PBE predicts that fcc W has a density of states within about 0.2 eV of the Fermi level of 1.296 states/eV per atom and a mean Fermi velocity of 4.690 10⁵ m/s.
HSE06 gives monoclinic ordered In0.25Al0.75As [Cm] (-1% strain applied along the [001] axis) a calculated smallest direct gap of 2.136 eV.
PBE predicts that cubic CuPdNiIn [F-43m] has a calculated band gap of 0.00 eV.
PBE gives InGa5PAs5 [Cm] (+1.5% biaxial strain in the (010) plane) a lattice constant a of 15.40 Å, a lattice constant b of 4.042 Å, a lattice constant c of 9.892 Å, a density of 4.871 g/cm³, a mean distance to the nearest neighbour of 2.492 Å and a shortest distance from P to its first shell of neighbours of 2.431 Å.
PBEsol gives hexagonal K5AgS3 [P-62m] (-3% (0001) biaxial strain) a lowest optical phonon at the zone centre (negative if imaginary) of -47.83 cm⁻¹.
PBE predicts that orthorhombic Li2In3Sn2Pb [Pmmm] (+0.75% (001) biaxial strain) has a volume of 25.2 Å³/atom.
LDA predicts that cubic Y3PbC [Pm-3m] has a Poisson's ratio (Hill average) of 0.203, a longitudinal speed of sound in a polycrystal of 4.983 km/s, a transverse speed of sound in a polycrystal of 3.042 km/s and an elastic Debye temperature of 355.4 K.
PBEsol gives orthorhombic ordered Hf0.75Zr0.25C [Cmmm] a calculated band gap of 0.00 eV.
PBE gives LaYGa2O6 [P4/mmm] (at 2 GPa) a volume of 11.5 Å³/atom.
PBE+U predicts that hexagonal RbMnHg3F9 [P-6c2] has a magnetic moment of 0.00 μB/atom.
PET-OMAD-S (machine-learned potential) gives orthorhombic Ga2In3AlN6 [Amm2] a formation energy of -0.09 eV/atom.
Experiment gives Yb3SnO (Pm-3m) a volume of 22.63 Å³/atom (diffraction). LAK gives cubic Yb3SnO [Pm-3m] a volume of 21.5 Å³/atom.